Simulation summary

Cu4Si (space group I4/m), -1% uniaxial strain along [110] by PET-OMat-S (machine-learned potential) -> volume 11.9 Å³ per atom
TaMo<sub>2</sub>VO<sub>8</sub> (space group P3m1, No. 156) by r²SCAN+rVV10 -> volume 11.3 Å³ per atom
LuPd3B (space group Pm-3m) by DFT (PBEsol) -> volume 15.1 Å³ per atom [experimental value: volume = 13.68 Å³/atom (diffraction)]
FeCo8 (space group I4/mmm) by DFT (PBEsol) -> volume 10.5 Å³ per atom
CdF2 (space group Pnma) by DFT (r2SCAN) -> volume 12.1 Å³ per atom [experimental value: CdF2 (Fm-3m): volume = 13.03 Å³/atom (diffraction)]
AuAgK<sub>2</sub>S<sub>2</sub> (space group P-6m2, No. 187), P-6m2 chemical order, 0% hetero-pairs by DFT (PBEsol) -> volume 24.3 Å³ per atom
SnGe3Pb6 (space group I-4m2), +3% biaxial strain in the (001) plane by DFT (r2SCAN) -> volume 36.0 Å³ per atom
BaMgF4 (space group Cmcm), +1% uniaxial strain along [010] by hybrid DFT (HSE06) -> volume 14.6 Å³ per atom [experimental value: unstrained BaMgF4 (Cmc21): volume = 14.44 Å³/atom (100 K, diffraction)]
Co<sub>3</sub>IrZr<sub>2</sub>Si<sub>4</sub> (space group P-4m2, No. 115) by DFT (PBEsol) -> volume 13.7 Å³ per atom
Cu<sub>3</sub>AgRu<sub>2</sub> (space group Amm2, No. 38), +3% strain applied along the [001] axis by hybrid DFT (HSE06) -> volume 13.7 Å³ per atom
AlGaFe (space group I4mm, No. 107), at 2 GPa by PBE0 -> volume 12.3 Å³ per atom
Hg<sub>3</sub>CdSTe<sub>3</sub> (space group Amm2, No. 38), (001)-plane biaxial strain: +2% by Stillinger-Weber (force field) -> volume 31.9 Å³ per atom